Computed values

Compound; Space group; Method; Result; experiment
orthorhombic Li₄TiO₄; Cmcm; a learned potential, quasi-harmonic to first order, on a structure that the potential relaxed and DFT didn't; "average linear thermal expansion coefficient at room temperature (machine-learning potential) 15.1 ppm/K; MLIP-predicted mode-averaged Gruneisen parameter at room temperature 1.23; MLIP-predicted isochoric thermal pressure coefficient at room temperature 3.66 MPa/K; a-axis CTE at room temperature (MLIP) 10.7 ppm/K; coefficient of thermal expansion in the b direction at room temperature calculated with a machine learning interatomic potential 26.5 ppm/K; thermal expansion coefficient along the c axis at room temperature from a machine-learned potential 8.2 ppm/K"; -
tetragonal Cu₂Ge₃As₄; I4̄m2; a learned potential, quasi-harmonic to first order, on a structure that the potential relaxed and DFT didn't; "average linear thermal expansion coefficient at room temperature (machine-learning potential) 5.8 ppm/K; mean linear thermal expansion coefficient from 300 to 1000 K predicted by a machine-learning potential 6.4 ppm/K; MLIP-predicted mode-averaged Gruneisen parameter at room temperature 0.72; MLIP-predicted isochoric thermal pressure coefficient at room temperature 1.32 MPa/K; a-axis CTE at room temperature (MLIP) 8.7 ppm/K; coefficient of thermal expansion in the b direction at room temperature calculated with a machine learning interatomic potential 8.7 ppm/K"; -
guyanaite (CrO(OH)); Pmn2₁; a learned potential, quasi-harmonic to first order, on a structure that the potential relaxed and DFT didn't; "average linear thermal expansion coefficient at room temperature (machine-learning potential) 5.8 ppm/K; mean linear thermal expansion coefficient from 300 to 1000 K predicted by a machine-learning potential 7.9 ppm/K; MLIP-predicted mode-averaged Gruneisen parameter at room temperature 1.11; MLIP-predicted isochoric thermal pressure coefficient at room temperature 3.25 MPa/K; a-axis CTE at room temperature (MLIP) 4.5 ppm/K; coefficient of thermal expansion in the b direction at room temperature calculated with a machine learning interatomic potential 7.4 ppm/K"; linear thermal expansion coefficient = 11 10⁻⁶/K (300 to 700 K, synchrotron X-ray diffraction)
LaLuCo4; F-43m; a learned potential, quasi-harmonic to first order, on a structure that the potential relaxed and DFT didn't; "average linear thermal expansion coefficient at room temperature (machine-learning potential) 14.2 ppm/K; mean linear thermal expansion coefficient from 300 to 1000 K predicted by a machine-learning potential 14.6 ppm/K; MLIP-predicted mode-averaged Gruneisen parameter at room temperature 1.65; MLIP-predicted isochoric thermal pressure coefficient at room temperature 4.16 MPa/K; a-axis CTE at room temperature (MLIP) 14.2 ppm/K; coefficient of thermal expansion in the b direction at room temperature calculated with a machine learning interatomic potential 14.2 ppm/K"; -
ScMoSi; P-62m; PET-OMAD, quasi-harmonic to first order (on a structure that the potential relaxed and DFT didn't); "average linear thermal expansion coefficient at room temperature (machine-learning potential) 8.9 ppm/K; mean linear thermal expansion coefficient from 300 to 1000 K predicted by a machine-learning potential 9.6 ppm/K; MLIP-predicted mode-averaged Gruneisen parameter at room temperature 1.63; a-axis CTE at room temperature (MLIP) 7.6 ppm/K; coefficient of thermal expansion in the b direction at room temperature calculated with a machine learning interatomic potential 7.6 ppm/K; thermal expansion coefficient along the c axis at room temperature from a machine-learned potential 11.4 ppm/K"; -
hexagonal Zr₅CoBi₃; P6₃/mcm; a learned potential, quasi-harmonic to first order, on a structure that the potential relaxed and DFT didn't; "average linear thermal expansion coefficient at room temperature (machine-learning potential) 10.6 ppm/K; mean linear thermal expansion coefficient from 300 to 1000 K predicted by a machine-learning potential 10.9 ppm/K; MLIP-predicted mode-averaged Gruneisen parameter at room temperature 1.92; MLIP-predicted isochoric thermal pressure coefficient at room temperature 3.58 MPa/K; a-axis CTE at room temperature (MLIP) 9.4 ppm/K; coefficient of thermal expansion in the b direction at room temperature calculated with a machine learning interatomic potential 9.4 ppm/K"; -
rhombohedral CaZrN₂; R3̄m; PET-OMAD, quasi-harmonic to first order (on a structure that the potential relaxed and DFT didn't); "average linear thermal expansion coefficient at room temperature (machine-learning potential) 8.7 ppm/K; mean linear thermal expansion coefficient from 300 to 1000 K predicted by a machine-learning potential 10.0 ppm/K; MLIP-predicted mode-averaged Gruneisen parameter at room temperature 1.68; a-axis CTE at room temperature (MLIP) 11.2 ppm/K; coefficient of thermal expansion in the b direction at room temperature calculated with a machine learning interatomic potential 11.2 ppm/K; thermal expansion coefficient along the c axis at room temperature from a machine-learned potential 3.9 ppm/K"; -
cubic Sr₄LaRh₆P₆; Im3̄m; a learned potential, quasi-harmonic to first order, on a structure that the potential relaxed and DFT didn't; "average linear thermal expansion coefficient at room temperature (machine-learning potential) 10.8 ppm/K; mean linear thermal expansion coefficient from 300 to 1000 K predicted by a machine-learning potential 11.3 ppm/K; MLIP-predicted mode-averaged Gruneisen parameter at room temperature 1.80; MLIP-predicted isochoric thermal pressure coefficient at room temperature 3.74 MPa/K; a-axis CTE at room temperature (MLIP) 10.8 ppm/K; coefficient of thermal expansion in the b direction at room temperature calculated with a machine learning interatomic potential 10.8 ppm/K"; -
tetragonal CsCaOs₄P₄; P4/mmm; PET-OMAD, quasi-harmonic to first order (on a structure that the potential relaxed and DFT didn't); "average linear thermal expansion coefficient at room temperature (machine-learning potential) 11.3 ppm/K; MLIP-predicted mode-averaged Gruneisen parameter at room temperature 1.11; a-axis CTE at room temperature (MLIP) 7.3 ppm/K; coefficient of thermal expansion in the b direction at room temperature calculated with a machine learning interatomic potential 7.3 ppm/K; thermal expansion coefficient along the c axis at room temperature from a machine-learned potential 19.3 ppm/K"; -
cubic MgNi₃B; Pm3̄m; PET-OMat, quasi-harmonic to first order (on a structure that the potential relaxed and DFT didn't); "average linear thermal expansion coefficient at room temperature (machine-learning potential) 9.7 ppm/K; mean linear thermal expansion coefficient from 300 to 1000 K predicted by a machine-learning potential 11.0 ppm/K; MLIP-predicted mode-averaged Gruneisen parameter at room temperature 1.46; a-axis CTE at room temperature (MLIP) 9.7 ppm/K; coefficient of thermal expansion in the b direction at room temperature calculated with a machine learning interatomic potential 9.7 ppm/K; thermal expansion coefficient along the c axis at room temperature from a machine-learned potential 9.7 ppm/K"; -
LuCo6Ni6B6; R-3m; a learned potential, quasi-harmonic to first order, on a structure that the potential relaxed and DFT didn't; "average linear thermal expansion coefficient at room temperature (machine-learning potential) 8.0 ppm/K; mean linear thermal expansion coefficient from 300 to 1000 K predicted by a machine-learning potential 9.3 ppm/K; MLIP-predicted mode-averaged Gruneisen parameter at room temperature 1.48; MLIP-predicted isochoric thermal pressure coefficient at room temperature 5.07 MPa/K; a-axis CTE at room temperature (MLIP) 9.4 ppm/K; coefficient of thermal expansion in the b direction at room temperature calculated with a machine learning interatomic potential 9.4 ppm/K"; -
Yb2InGe2; P4/mbm; a learned potential, quasi-harmonic to first order, on a structure that the potential relaxed and DFT didn't; "average linear thermal expansion coefficient at room temperature (machine-learning potential) 21.4 ppm/K; MLIP-predicted mode-averaged Gruneisen parameter at room temperature 1.79; MLIP-predicted isochoric thermal pressure coefficient at room temperature 3.25 MPa/K; a-axis CTE at room temperature (MLIP) 22.1 ppm/K; coefficient of thermal expansion in the b direction at room temperature calculated with a machine learning interatomic potential 22.1 ppm/K; thermal expansion coefficient along the c axis at room temperature from a machine-learned potential 20.2 ppm/K"; -
hexagonal Ca₃PdAu₂Zn₃; P6̄2m; PET-OMAD, quasi-harmonic to first order (on a structure that the potential relaxed and DFT didn't); "average linear thermal expansion coefficient at room temperature (machine-learning potential) 18.8 ppm/K; MLIP-predicted mode-averaged Gruneisen parameter at room temperature 1.76; a-axis CTE at room temperature (MLIP) 33.0 ppm/K; coefficient of thermal expansion in the b direction at room temperature calculated with a machine learning interatomic potential 33.0 ppm/K; thermal expansion coefficient along the c axis at room temperature from a machine-learned potential -9.4 ppm/K"; -
Y3Zn6Ga5; Immm; a learned potential, quasi-harmonic to first order, on a structure that the potential relaxed and DFT didn't; "average linear thermal expansion coefficient at room temperature (machine-learning potential) 16.3 ppm/K; mean linear thermal expansion coefficient from 300 to 1000 K predicted by a machine-learning potential 16.7 ppm/K; MLIP-predicted mode-averaged Gruneisen parameter at room temperature 1.75; MLIP-predicted isochoric thermal pressure coefficient at room temperature 3.87 MPa/K; a-axis CTE at room temperature (MLIP) 14.9 ppm/K; coefficient of thermal expansion in the b direction at room temperature calculated with a machine learning interatomic potential 17.6 ppm/K"; -
cubic MgPd₆HgB; F4̄3m; a learned potential, quasi-harmonic to first order, on a structure that the potential relaxed and DFT didn't; "average linear thermal expansion coefficient at room temperature (machine-learning potential) 11.0 ppm/K; mean linear thermal expansion coefficient from 300 to 1000 K predicted by a machine-learning potential 11.6 ppm/K; MLIP-predicted mode-averaged Gruneisen parameter at room temperature 2.06; MLIP-predicted isochoric thermal pressure coefficient at room temperature 5.38 MPa/K; a-axis CTE at room temperature (MLIP) 11.0 ppm/K; coefficient of thermal expansion in the b direction at room temperature calculated with a machine learning interatomic potential 11.0 ppm/K"; -
LiSrPd; P4/nmm; PET-OMAD, quasi-harmonic to first order (on a structure that the potential relaxed and DFT didn't); "average linear thermal expansion coefficient at room temperature (machine-learning potential) 20.6 ppm/K; MLIP-predicted mode-averaged Gruneisen parameter at room temperature 1.21; a-axis CTE at room temperature (MLIP) 10.1 ppm/K; coefficient of thermal expansion in the b direction at room temperature calculated with a machine learning interatomic potential 10.1 ppm/K; thermal expansion coefficient along the c axis at room temperature from a machine-learned potential 41.7 ppm/K"; -